First-principles data

ThAl$_{2}$ (P6/mmm)
functional: PBEsol
average volume per atom: 22.8 Å³ per atom
experiment: volume 23.13 Å³/atom (diffraction)

RaAg2 (I41/amd)
functional: r²SCAN
average volume per atom: 31.9 Å³ per atom

NiCoO2 (R-3m)
functional: HSE06
average volume per atom: 9.3 Å³ per atom

S$_{3}$Cl$_{2}$ (C2/c)
functional: r2SCAN+rVV10
average volume per atom: 26.1 Å³ per atom

ScIn$_{2}$Se$_{2}$ (R-3m)
functional: r2SCAN+rVV10
average volume per atom: 25.5 Å³ per atom

beta-TeO$_{3}$
functional: r2SCAN+rVV10
average volume per atom: 11.3 Å³ per atom
experiment: volume 11.35 Å³/atom (diffraction)

K$_{7}$Li$_{8}$Sb$_{3}$ (P-3m1)
functional: r²SCAN
average volume per atom: 38.9 Å³ per atom

RbHClF (Pmn2$_{1}$)
functional: r²SCAN
average volume per atom: 22.7 Å³ per atom

La3Yb (I4/mmm)
functional: r²SCAN
average volume per atom: 36.8 Å³ per atom

NaO$_{2}$H (Cm)
functional: HSE06
average volume per atom: 9.9 Å³ per atom

ZrTiSn (I4/mmm)
functional: PBE
average volume per atom: 21.1 Å³ per atom

Cs$_{2}$MgMnBr$_{6}$ (Fm-3m)
functional: r2SCAN+rVV10
average volume per atom: 30.6 Å³ per atom

NaBO$_{2}$ (I-42d)
functional: HSE06
average volume per atom: 8.4 Å³ per atom
experiment: NaBO2 (R-3c): volume 11.08 Å³/atom (diffraction)

PtAu2Al6 (I4/mmm)
functional: r²SCAN
average volume per atom: 17.8 Å³ per atom

LiBiSe$_{2}$ (I4$_{1}$/amd)
functional: r²SCAN
average volume per atom: 24.5 Å³ per atom

C15 SrIr$_{2}$
functional: r²SCAN
average volume per atom: 19.0 Å³ per atom

Zn$_{3}$Te (P4/mmm)
functional: r2SCAN+rVV10
average volume per atom: 20.6 Å³ per atom

1T-RhTe$_{2}$
functional: r²SCAN
average volume per atom: 24.7 Å³ per atom
experiment: RhTe2 (Pa-3): volume 22.27 Å³/atom (diffraction)

SrMg2N2 (P63/mmc)
functional: r2SCAN+rVV10
average volume per atom: 14.2 Å³ per atom

KNaSb$_{2}$S$_{4}$ (P2/c)
functional: r2SCAN+rVV10
average volume per atom: 26.1 Å³ per atom

PbZrS$_{3}$ (Pnma)
functional: r2SCAN+rVV10
average volume per atom: 23.2 Å³ per atom
experiment: volume 23.63 Å³/atom (diffraction)

MgBe2Cl6 (C2/c)
functional: r2SCAN+rVV10
average volume per atom: 20.3 Å³ per atom

YGeAsO6 (P312)
functional: HSE06
average volume per atom: 11.2 Å³ per atom

mcconnellite (CuCrO$_{2}$)
functional: r2SCAN+U
average volume per atom: 10.9 Å³ per atom
experiment: volume 10.91 Å³/atom (diffraction)